{"compound": "Mo₃Nb", "space_group": "Cmmm", "method": "GGA-PBEsol", "remark": "without LO-TO splitting", "highest zone-center phonon [cm-1]": 263}
{"compound": "InB4Sb5", "space_group": "Cm", "method": "r2SCAN meta-GGA", "volume [Å³/atom]": 20.9}
{"compound": "BaFe2P2I2", "space_group": "Immm", "method": "GGA-PBEsol", "remark": "doubtful: the cells may differ in a second way, such as a distortion that only some of them made, so their differences needn't come from the stated change", "density [g/cm³]": 5.123, "mean distance to the nearest neighbour [Å]": 2.400, "lattice constant a [Å]": 5.091, "lattice constant b [Å]": 7.140, "lattice constant c [Å]": 10.07, "mean distance from the I site to its 2 nearest neighbours [Å]": 2.602}
{"compound": "tetragonal TiPbO₃", "system": "uniaxial strain ε = -3% along [100]", "method": "PET-OMAD-S (machine-learned potential)", "volume [Å³/atom]": 12.9, "experiment": "unstrained TiPbO3 (P4mm): volume = 12.62 Å³/atom (298 K, diffraction)"}
{"compound": "paramelaconite (Cu₄O₃)", "method": "GGA-PBE", "lattice constant a [Å]": 5.942, "lattice constant c [Å]": 9.856, "density [g/cm³]": 5.768, "mean distance to the nearest neighbour [Å]": 1.884, "shortest distance from Cu to its first shell of neighbours [Å]": 1.849, "longest distance from Cu to its first shell of neighbours [Å]": 2.016, "experiment": "a = 5.84, c = 9.93 Å (paramelaconite, tetragonal), density = 6.04 g/cm³ (paramelaconite, tetragonal)"}
{"compound": "ordered Sn₀.₅Si₀.₅O₂", "space_group": "Cc", "system": "-1.5% strain along the [100] axis, no transverse cell relaxation", "method": "r2SCAN meta-GGA", "electron effective mass [m_e]": 0.76}
{"compound": "hexagonal InGaO3", "space_group": "P63/mmc", "system": "at 6 GPa", "method": "GGA-PBE", "electron effective mass [m_e]": 0.20}
{"compound": "Heusler MnNi₂Sb", "space_group": "Fm-3m", "method": "SevenNet-0 (machine-learned potential)", "volume [Å³/atom]": 13.8, "experiment": "volume = 13.50 Å³/atom (diffraction)"}
{"compound": "PbTiN2", "space_group": "P4/nmm", "system": "-3.6% biaxial strain in the (100) plane", "method": "GGA-PBEsol", "volume [Å³/atom]": 13.5}
{"compound": "Sn₂BiLiO₆", "space_group": "P4/mmm", "method": "r2SCAN meta-GGA", "computed band gap [eV]": 2.68}
{"compound": "BiSbSeTe2", "system": "sheet, +3% uniaxial strain in its plane, at right angles to a shortest lattice vector", "method": "r2SCAN meta-GGA", "ionization potential [eV]": 5.37}
{"compound": "Pb2SSe", "space_group": "R-3m", "system": "at 1.5 GPa", "method": "GGA-PBEsol", "change in volume [%]": -2.461}
{"compound": "MoAg", "space_group": "Cmmm", "method": "PW91", "remark": "doubtful: it relaxed to a cell whose proportions differ from the given one's by over 8%", "density of states within about 0.2 eV of the Fermi level [states/eV per atom]": 0.730, "mean Fermi velocity [10⁵ m/s]": 5.279}
{"compound": "CdGePAs", "space_group": "R3m", "method": "rev-vdW-DF2", "volume [Å³/atom]": 25.6}
{"compound": "SnBrI", "system": "two-dimensional crystal", "method": "GGA-PBE", "remark": "doubtful", "electron affinity [eV]": 4.22}
{"compound": "WVSc", "space_group": "Imma", "method": "DFT-LDA", "computed band gap [eV]": 0.00}